crystal; space group; case; functional; volume per atom [A^3/atom]; lab value
NiIrGe₂ (nickel iridium germanide); P2₁/m; -; PET-OMat-S (machine-learned potential); 14.6; -
Rb₂CaMgSb₂ (rubidium calcium magnesium antimonide); I4mm; -; PET-MAD-S 1.6 (machine-learned potential); 37.3; -
Sr₂CN₂H₂; P3̄m1; -; PBEsol; 16.5; -
Cu4RuAl5; P4/mmm; -; PBEsol; 13.0; -
wurtzite-derived BeSiN₂; -; -2.4% uniaxial strain along [010]; PET-OMAD-S (machine-learned potential); 8.2; unstrained BeSiN2 (Pna21): volume = 8.36 Å³/atom (diffraction)
Fe₂Ni₉Si (iron nickel silicide); P4/mmm; -; PBEsol; 10.5; -
CoPt₂Cu₃ intermetallic; Pmmm; -; PET-OMat-S (machine-learned potential); 13.1; -
LiCo2IO6; R3; -; r2SCAN; 9.8; -
B2 NiMn; Pm-3m; -; MEAM (force field); 11.7; volume = 13.23 Å³/atom (diffraction)
SrAg₄Zn intermetallic; P6̄m2; -; SevenNet-0 (machine-learned potential); 22.0; -
Sr₂Pt₃ZnGe₄ (strontium platinum zinc germanide); P4̄m2; -; PBEsol; 19.4; -
Nb₂MoRu intermetallic; P4/mmm; -; PBEsol; 15.9; -
Ru5Ni2Ge4; P3m1; -; r2SCAN; 13.9; -
BaEr2NiO5; Immm; -; rigid-ion Morse (force field); 13.7; volume = 13.47 Å³/atom (294 K, diffraction)
Co₇Ni₂Cu intermetallic; P3m1; -; SevenNet-l3i5 (machine-learned potential); 10.9; -
LuV4Cu3O12; Im-3; -; PET-OMat-S (machine-learned potential); 10.1; -